Calculated properties

Calculations on the (001) surface of Sc2TiO5 (space group P21/m) with r²SCAN yield a surface energy of 0.9 J/m².
With r²SCAN, we obtain for Pr$_3$AsO$_6$ (space group P2$_1$, monoclinic) a volume of 16 Å³ per atom.
Experiment gives Te2O5 (P21) a density of 5.69 g/cm³. With r2SCANh, we obtain for ditellurium pentoxide (space group P2$_1$, monoclinic) a calculated least direct gap of 3.40 eV, a calculated band gap with spin-orbit coupling of 3.22 eV, a density of 5.63 g/cm³ and an energy above competing phases of -7 meV/atom.
With r2SCAN+rVV10, we obtain for the (11-20) surface of CaY3ZnInSe8 (space group R3m) a surface energy of 0.8 J/m².
With r2SCAN+rVV10, we obtain for the (010) surface of ErGaS3 (space group Ama2) (remark: 4f levels left out) an ionization potential of 7.1 eV.
Calculations on HoNi4In (space group F-43m) with r²SCAN yield a shear modulus of 61 GPa and a Young's modulus of 162 GPa.
With RPBE, we obtain for the (100) facet of B20 manganese monosilicide (slab: large) an adsorption energy of C by RPBE of 2.48 eV, an adsorption energy of O by RPBE of -0.44 eV and an adsorption energy of C less that of O by RPBE of 2.92 eV.
With HSE06, we obtain for ThSiS$_4$ (space group I4$_1$/acd, tetragonal) a calculated band gap of 3.4 eV.
In experiments on CaMoO4 (I41/a), the volume is 12.99 Å³/atom (298 K, diffraction). Calculations on calcium molybdate (space group I4$_1$/amd, tetragonal) with r²SCAN yield a volume of 15 Å³ per atom.
With r²SCAN, we obtain for HfGe$_2$O$_6$ (space group P4$_2$/mnm, tetragonal) a shear modulus of 128 GPa and a Young's modulus of 326 GPa.
Calculations on BaSr$_2$Mg$_6$N$_6$ (space group P$\bar{3}$1m, trigonal) with r2SCAN+rVV10 yield a volume of 15 Å³ per atom.
Calculations on rubidium hexatitanate (space group C2/m, monoclinic) with r²SCAN yield an electron self-trapping energy of 0.33 eV, a depth of the self-trapped electron's level of 0.79 eV and a depth of the level of an electron self-trapped on Ti of 0.79 eV.